Computed values

## C₆Si₅Ti (P3m1)
r2SCAN results
formation energy: -0.31 eV/atom

## CNTi₂ (Pmm2)
PBE results
density of states within about 0.2 eV of the Fermi level: 0.740 states/eV per atom
mean Fermi velocity: 2.297 10⁵ m/s

## GaTe, nanosheet, +6% biaxial strain in its plane
PBE+D4 results
ionization energy: 5.22 eV

## CdSSeZn (P3m1), -0.75% biaxial strain in the (0001) plane
LDA results
strain normal to the (0001) plane: 0.540 %

## Na₂OSb₂Ti₂ (I4/mmm), +2.4% biaxial strain in the (001) plane
PBE results
lattice constant a: 4.247 Å
lattice constant c: 16.48 Å
density: 4.482 g/cm³
mean distance to the nearest neighbour: 2.589 Å
shortest distance from Sb to its first shell of neighbours: 2.913 Å
longest distance from Sb to its first shell of neighbours: 3.605 Å
experiment: unstrained Na2OSb2Ti2 (I4/mmm): a = 4.144, c = 16.561 Å

## Pd2Ni3 (C2/m), spins ferromagnetic
revPBE results
net magnetic moment: 0.56 μB/atom

## HNa (Fm3̄m), +2% biaxial strain in the (001) plane
PBE+D3(BJ) results
remark: doubtful; without LO-TO splitting
highest zone-center phonon frequency: 651 cm-1
experiment: unstrained HNa (Fm-3m): highest zone-centre phonon 500.3 cm⁻¹ (powder, zone-centre TO phonon)

## GeNi₄Pt₄Si₇ (Pm), -3.6% biaxial strain in the (001) plane, other dimensions held
PBE results
calculated band gap: 0.00 eV